We ran PET-MAD-S 1.6 (machine-learned potential) on CsTlF3 in Fm-3m (-2% biaxial strain in the (001) plane) and found that its volume per atom is 21.2 Å³/atom.
We ran DFT (PBE) on Hf2Ta5C7 in I4/mmm (+3% [110] uniaxial strain) and found that its volume per atom is 11.8 Å³/atom.
We ran PET-OMat-S (machine-learned potential) on ZrTaCN in R3m (+3% biaxial strain in the (0001) plane) and found that its volume per atom is 12.2 Å³/atom.
We ran GFN1-xTB (tight binding) on Sn2Ge3 in Cm (+2.25% biaxial strain in the (001) plane) and found that its volume per atom is 27.9 Å³/atom.
When PdAg2Cu3Sn2 in Pm is calculated with PET-MAD-S 1.6 (machine-learned potential), the volume per atom is 15.9 Å³/atom.
When MnFe3 in C2/m is calculated with DFT-LDA, the volume per atom is 9.7 Å³/atom.
Experimentally, HfGeO4 (I41/a) has a volume of 10.34 Å³/atom (diffraction). When HfGeO4 in I41/a is calculated with PET-OMat-S (machine-learned potential), the volume per atom is 10.5 Å³/atom.
When LiSbS2 in R-3m is calculated with r2SCAN+D3(BJ), the volume per atom is 19.8 Å³/atom.
When ReMnAl2Si2 in P-4m2 is calculated with DFT (PBEsol) (remark: not the ground state), the volume per atom is 14.9 Å³/atom.
When TaWMo2 in P2/m ((001) plane strained biaxially by -2%) is calculated with revPBE, the volume per atom is 16.3 Å³/atom.
When Ta6CN2 in C2/m ((001) plane strained biaxially by +1.2%) is calculated with PET-OMat-S (machine-learned potential), the volume per atom is 13.8 Å³/atom.
We ran PBE+D3(BJ) on Mo3ReS4Se4 in P-6m2 ((0001) plane strained biaxially by +1%) and found that its volume per atom is 18.8 Å³/atom.
In the lab, Ta (P-421m) shows a volume of 18.41 Å³/atom (diffraction). When hexagonal close-packed Ta is calculated with r2SCAN meta-GGA, the volume per atom is 18.5 Å³/atom.
We ran SevenNet-0 (machine-learned potential) on InGaAs2 in P4/mmm and found that its volume per atom is 22.9 Å³/atom.
We ran DFT (PBE) on Li2MgNb2O7 in I4/mmm and found that its volume per atom is 11.8 Å³/atom.
We ran PBE+U on Fe3ReO6 in P21/c and found that its volume per atom is 11.2 Å³/atom.
When Li3As (P63/mmc) is measured, the volume is 16.27 Å³/atom (diffraction). When Li3As in Fm-3m is calculated with SCAN, the volume per atom is 14.0 Å³/atom.
We ran DFT (PBE) on MgCdZn2O4 in Amm2 ((001) plane strained biaxially by +1.2%) and found that its volume per atom is 14.2 Å³/atom.
When unstrained CdTe (F-43m) is measured, the volume is 34.01 Å³/atom (diffraction). When cubic CdTe (+0.5% [111] uniaxial strain) is calculated with r2SCAN+SOC, the volume per atom is 35.3 Å³/atom.
When ZnSnO2 in P4mm is calculated with DFT-LDA, the volume per atom is 15.6 Å³/atom.
We ran GFN1-xTB (tight binding) on AlGaPAs in Pmc21 and found that its volume per atom is 22.2 Å³/atom.
We ran PET-OMat-S (machine-learned potential) on Sr2H3I in P-3m1 (+1% [1-100] uniaxial strain) and found that its volume per atom is 20.1 Å³/atom.
We ran PET-MAD-S 1.6 (machine-learned potential) on Cd3Hg2ZnTe6 in P3m1 and found that its volume per atom is 34.2 Å³/atom.
Experimentally, unstrained CuSn (P63/mmc) has a volume of 19.33 Å³/atom (diffraction). We ran RPBE on CuSn in P6/mmm ((0001) plane strained biaxially by +2.4%) and found that its volume per atom is 20.9 Å³/atom.
When Pb3Cd3S2Se4 in P4mm ((110) plane strained biaxially by +1.6%) is calculated with rev-vdW-DF2, the volume per atom is 26.9 Å³/atom.
When SiSn in P3m1 is calculated with SevenNet-l3i5 (machine-learned potential), the volume per atom is 28.1 Å³/atom.
When CdMn2Te3 in P3m1 (+1% uniaxial strain along [0001]) is calculated with DFT (PBE), the volume per atom is 25.6 Å³/atom.
When CoPt2NiSi4 in Pm is calculated with DFT (PBEsol), the volume per atom is 13.3 Å³/atom.
When CsW2N6 in Fd-3m (pressure: 5 GPa) is calculated with DFT (PBE), the volume per atom is 16.3 Å³/atom.
As measured, unstrained NiAs2 (Pnnm) has a volume of 16.29 Å³/atom (diffraction). We ran PET-OMAD-S (machine-learned potential) on NiAs2 in C2/c (+3% [001] uniaxial strain) and found that its volume per atom is 17.2 Å³/atom.
When Mn3CoNi4 in Cmmm (-0.8% biaxial strain in the (001) plane) is calculated with MEAM (force field) (remark: doubtful: it relaxed to a cell whose proportions differ from the given one's by over 8%), the volume per atom is 11.4 Å³/atom.
When TaNbW2 in F-43m (at 3 GPa) is calculated with DFT (PBE), the volume per atom is 16.7 Å³/atom.